formula, symmetry, system, theory, remark, highest Γ-point phonon frequency [1/cm], expt.
Ba2Al7Si, P-4m2, -, DFT-PBEsol, without LO-TO splitting, 351, -
CuPtCaGe2, I-4m2, -, SevenNet-0 (machine-learned potential), without LO-TO splitting, 202, -
PdMo, Pmma, -, DFT-r2SCAN, without LO-TO splitting, 217, -
Y6P3TeS2, C2/m, +1.12% shear strain between [100] and [010], DFT-PBEsol, without LO-TO splitting, 351, -
pseudobrookite TiSc2O5, -, -, PET-OMat-S (machine-learned potential), without LO-TO splitting, 747, -
Bi4Ga4CdTe, R3m, +1.5% biaxial strain in the (11-20) plane, PET-OMat-S+D3(BJ) (machine-learned potential), without LO-TO splitting, 185, -
Ta6C5, C2/m, -1% biaxial strain in the (001) plane, DFT-r2SCAN, without LO-TO splitting, 722, -
shcherbinaite (V2O5), -, +0.5% biaxial strain in the (001) plane, DFT-r2SCAN, without LO-TO splitting, 1047, "unstrained V2O5 (layered V2O5 (PDF 41-1426), Pmmn): highest zone-centre phonon = 996 cm⁻¹ (powder, operando Raman spectroscopy)"
Ti2Zn2C, R-3m, -, DFT-PBEsol, without LO-TO splitting, 683, -
CuNa2AsS4, I-42m, on the lattice of Na2CuSbS4, DFT-HSE06, without LO-TO splitting, 387, -
PtPdMg2Sr2Si4, C222, +0.75% biaxial strain in the (100) plane, PET-OMat-S (machine-learned potential), without LO-TO splitting, 370, -
Rh, P63/mmc, -, DFT-HSE06, without LO-TO splitting, 239, -
BaRhZn2, R-3m, -, DFT-PBEsol, without LO-TO splitting, 203, -
Na2SnGeBr6, R3, -, DFT-PBEsol, without LO-TO splitting, 170, -
Nb2HfC2, R-3m, -, PET-MAD-S 1.6 (machine-learned potential), without LO-TO splitting, 610, -
Ni3Cu2, R-3m, at 8 GPa, EAM (force field), without LO-TO splitting, 322, -
Cu4SSeTe2, P3m1, +3% biaxial strain in the (10-10) plane, MACE-MPA-0 (machine-learned potential), without LO-TO splitting, 246, -
NiNbSi, P-62m, -, DFT-PBEsol, without LO-TO splitting, 436, -
Rh5Ti, Cmmm, at 15 GPa, HISS, without LO-TO splitting, 305, -
FrRbAg2Te2, P-3m1, at 3 GPa, PET-MAD-S 1.6+D3(BJ) (machine-learned potential), without LO-TO splitting, 153, -
Zn3HgSe4, P-43m, -, DFT (LDA), without LO-TO splitting, 221, -
YGa4ScN6, P3m1, -, DFT-PBEsol, without LO-TO splitting, 728, -
Co2LaSrN2, P-4m2, on the lattice of SrLaRh2N2, DFT-PBEsol, without LO-TO splitting, 496, -
TaTiMn4, F-43m, -, PET-OMat-S (machine-learned potential), without LO-TO splitting, 344, -
Hg4CdMg2S7, R3m, +1% biaxial strain in the (0001) plane, DFT-HSE06, without LO-TO splitting, 379, -
Bi2O2Te, I4/mmm, -1.6% biaxial strain in the (110) plane, DFT-r2SCAN, without LO-TO splitting, 417, -
Mg2HgZn3Te6, P3m1, -, DFT-r2SCAN, without LO-TO splitting, 286, -
HgCd3STe3, Amm2, -, MACE-MPA-0 (machine-learned potential), without LO-TO splitting, 225, -
PdSr2, I4/mmm, -, DFT-PBEsol, without LO-TO splitting, 137, -
ilmenite-type MgGeO3, R-3, -2% uniaxial strain along [0001], r²SCAN+D3(BJ), without LO-TO splitting, 734, "unstrained MgGeO3 (R-3): highest zone-centre phonon = 719 cm⁻¹ (powder, 293 K, Raman spectroscopy)"
gamma-Ge3N4, Fd-3m, -1.5% uniaxial strain along [111], DFT-PBEsol, without LO-TO splitting, 841, "unstrained Ge3N4 (Fd-3m): highest zone-centre phonon = 856 cm⁻¹ (powder, Raman spectroscopy)"
YNi3Cu2, P6/mmm, +1.5% biaxial strain in the (0001) plane, DFT-HSE06, without LO-TO splitting, 301, -